Computed values

According to HSEsol, GaB2NSb2 [P3m1] has a calculated band gap of 0.0 eV.

At the HSE06 level, Si3Ge2Sn [I-4m2] shows a calculated band gap of 0.8 eV.

At the PBEsol level, BSi2P [I-42d] (+2.4% uniaxial strain along [100], other dimensions held) shows a calculated smallest direct gap of 0.161 eV.

Experimentally, unstrained Y2Ge2O7 (P43212) has a volume of 13.01 Å³/atom (295 K, diffraction). According to HSE06, yttrium digermanate (Y2Ge2O7) [C2/m] (-1% biaxial strain in the (001) plane) has a volume of 14 Å³ per atom.

According to r²SCAN, B4N3P [Cm] (-0.5% biaxial strain in the (001) plane) has a calculated band gap of 1.0 eV.

According to SCAN, TiRh2Al3 [P4/mmm] has a density of states within about 0.4 eV of the Fermi level of 0.435 states/eV per atom.

According to r²SCAN, Ag3RuY4 [P4/mmm] has a resistivity from phonons at 300 K (in the basal plane) of 22.61 μΩ cm, a resistivity from phonons at 300 K (along c) of 17.29 μΩ cm, an electron-phonon coupling constant λ of 0.349 and an electrons' mean free path at 300 K of 6.670 nm.

According to PBEsol, Ti2Hf [P-62m] has a volume of 18 Å³ per atom.

According to HSE06, BaMnWO6 [P312] (-2% uniaxial strain along [11-20]) has a lattice constant c of 5.770 Å, a density of 6.105 g/cm³, a mean distance to the nearest neighbour of 1.976 Å, a shortest distance from Ba to its first shell of neighbours of 2.675 Å, a longest distance from Ba to its first shell of neighbours of 2.693 Å and a mean transverse strain of 0.702 %.

At the PET-OMAD-S (machine-learned potential) level, In3GaP3Bi [Pmm2] (remark: metallic, and in good metals electrons carry most of the heat; the lattice part leaves out scattering by electrons, so may be too high) shows a lowest optical phonon at the zone centre (negative if imaginary) of 31.36 cm⁻¹, a mean lattice thermal conductivity at 300 K of 3.441 W/(m K) and a mean lattice thermal conductivity at 300 K with a single isotope of each element of 3.465 W/(m K).

At the WC level, chromium dinitride (CrN2) [P-6m2] shows a lowest optical phonon at the zone centre (negative if imaginary) of 631.7 cm⁻¹.

According to r²SCAN, Ba2CN2Cl2 [C2/m] has a static dielectric constant of 7.

According to LAK, AuYSe2 [R-3m] has a formation energy of -1.4 eV per atom.

According to PBEsol, Ge4SSe2Te [Cmmm] has a lowest optical phonon at the zone centre (negative if imaginary) of -87.77 cm⁻¹.

According to PBEsol, Ta3NbRh4In2 [Amm2] (+1.6% biaxial strain in the (010) plane) has a lowest optical phonon at the zone centre (negative if imaginary) of 73.46 cm⁻¹.

At the PBEsol level, Ti3GeO8 [Pmmm] shows a volume of 10 Å³ per atom.